Within r2SCAN, Al1 B2 Cr1 O6 [C2/m, no. 12] is found to have a shear modulus of 97 GPa and a Young's modulus of 249 GPa. Pb4AsP3 [P-1] was studied in r2SCAN+rVV10, where its shear modulus equals 16 GPa and its Young's modulus equals 39 GPa. Hf3 Si1 [I4̄, no. 82] was studied in r2SCAN, where its shear modulus equals 72 GPa and its Young's modulus equals 183 GPa. Sc3InO6 [R-3] was studied in r2SCAN, where its shear modulus equals 75 GPa and its Young's modulus equals 198 GPa. Ag1 Bi2 Sm1 [P4/nmm, no. 129] was studied in r2SCAN, where its shear modulus equals 25 GPa and its Young's modulus equals 67 GPa. Within r2SCAN+U, O8 W3 Zn2 [R3m, no. 160] is found to have a shear modulus of 63.6 GPa and a Young's modulus of 168 GPa. Ba6 Gd2 O18 W3 [R3̄, no. 148] was studied in r2SCAN, where its shear modulus equals 50 GPa and its Young's modulus equals 130 GPa. Within r2SCAN, Au1 Sc1 Si1 [F4̄3m, no. 216] is found to have a shear modulus of 44 GPa and a Young's modulus of 116 GPa. Within r2SCAN+rVV10, As2 Bi1 Sb1 [R3m, no. 160] is found to have a shear modulus of 28 GPa and a Young's modulus of 70 GPa. Within r2SCAN, Li2Si2O5 [Aem2] is found to have a shear modulus of 43 GPa and a Young's modulus of 108 GPa. In experiments on Li2Si2O5 (Ccc2), the Young's modulus is 122 GPa (polycrystal, 295 K, ultrasonic resonance). In experiments on Li2Si2O5 (amorphous), the shear modulus is 30 GPa. Within r2SCAN+U, Ni1 O2 [Pnnm, no. 58] is found to have a shear modulus of 92 GPa and a Young's modulus of 235 GPa. Within r2SCAN+rVV10, K2 Se2 Te1 [Cmc2₁, no. 36] is found to have a shear modulus of 13 GPa and a Young's modulus of 32 GPa. Within r2SCAN, rutile CrO₂ [P4₂/mnm, no. 136] is found to have a shear modulus of 125 GPa and a Young's modulus of 321 GPa. Within r2SCAN, CoRu3Sb9Te3 [R-3] is found to have a shear modulus of 64 GPa and a Young's modulus of 158 GPa. Ca1 Cu2 O4 Y1 [I4/mmm, no. 139] was studied in r2SCAN, where its shear modulus equals 64 GPa and its Young's modulus equals 168 GPa. B2 Hf3 N2 [R3̄m, no. 166] was studied in r2SCAN, where its shear modulus equals 201 GPa and its Young's modulus equals 482 GPa. Ag3 In2 Sc1 [P6₃/mmc, no. 194] was studied in r2SCAN, where its shear modulus equals 24 GPa and its Young's modulus equals 66 GPa. Within PBEsol, Hf1 Pt4 Ti1 Zn2 [P4/mmm, no. 123] is found to have a shear modulus of 79 GPa and a Young's modulus of 210 GPa. TlBi3Te2I6 [P-1] was studied in r2SCAN+rVV10, where its shear modulus equals 7 GPa and its Young's modulus equals 18 GPa. Within r2SCAN, Al4 Ga1 N5 [R3m, no. 160] is found to have a shear modulus of 128 GPa and a Young's modulus of 319 GPa. Within r2SCAN+rVV10, wurtzite GeSi [P63mc] is found to have a shear modulus of 64 GPa and a Young's modulus of 153 GPa. As10 Cs3 In13 [R3m, no. 160] was studied in r2SCAN+rVV10, where its shear modulus equals 26 GPa and its Young's modulus equals 66 GPa. Within r2SCAN, Ga1 Ge1 N3 Zn1 [C222₁, no. 20] is found to have a shear modulus of 107 GPa and a Young's modulus of 270 GPa. Hf7SnO16 [I-4m2] was studied in PBEsol, where its shear modulus equals 46 GPa and its Young's modulus equals 128 GPa. Within r2SCAN+rVV10, In1 Lu1 S2 [R3̄m, no. 166] is found to have a shear modulus of 29 GPa and a Young's modulus of 74 GPa. Within r2SCAN, Cs1 P2 Sc1 Se6 [P312, no. 149] is found to have a shear modulus of 7 GPa and a Young's modulus of 19 GPa. Cs1 In1 Si7 Te12 [P1, no. 1] was studied in PBEsol, where its shear modulus equals 3 GPa and its Young's modulus equals 7 GPa. Within PBEsol, Al1 Mg1 Y1 [P6₃/mmc, no. 194] is found to have a shear modulus of 43 GPa and a Young's modulus of 103 GPa. Within r2SCAN+U, Mo1 O4 Sr2 [Immm, no. 71] is found to have a shear modulus of 75 GPa and a Young's modulus of 191 GPa. Mn1 Nb1 O6 Y1 [Cm, no. 8] was studied in r2SCAN, where its shear modulus equals 68 GPa and its Young's modulus equals 177 GPa. Within r2SCAN+U, Cu1 O3 Ti1 [C2/m, no. 12] is found to have a shear modulus of 62 GPa and a Young's modulus of 156 GPa. N5 Ta2 V1 [Cmcm, no. 63] was studied in r2SCAN, where its shear modulus equals 87 GPa and its Young's modulus equals 231 GPa.